{"formula": "CoCuIn3", "sg": "No. 156", "case": "ε_biax = +3% in the (11-20) plane", "xc": "r2SCAN", "volume per atom [Å³/atom]": 18.7}
{"formula": "anti-CdI2-type dititanium oxide", "sg": "No. 164", "case": "uniaxially strained by +1% along [1-100]", "xc": "HSE06", "volume per atom [Å³/atom]": 12.0}
{"formula": "Ta2O5", "sg": "Pmmn", "case": "+1.6% biaxial strain in the (100) plane", "xc": "r2SCAN", "volume per atom [Å³/atom]": 14.1, "measured": "unstrained Ta2O5 (Pmmm): volume = 12.73 Å³/atom (diffraction)"}
{"formula": "RbAgC2", "sg": "P4/mmm", "xc": "r2SCAN", "volume per atom [Å³/atom]": 26.8}